1. HgCdSTe in R3m: revTPSS atomic volume 30.7 Å³ per atom
2. HfSn2 in I4/mmm: DFT-r2SCAN atomic volume 22.6 Å³ per atom
3. ZrSi2 in No. 65: r²SCAN+rVV10 atomic volume 16.9 Å³ per atom; vs experiment: ZrSi2 (Cmcm): volume 16.79 Å³/atom (diffraction)
4. ZnCd3S2Se2 in R3m: DFT-PBEsol atomic volume 19.9 Å³ per atom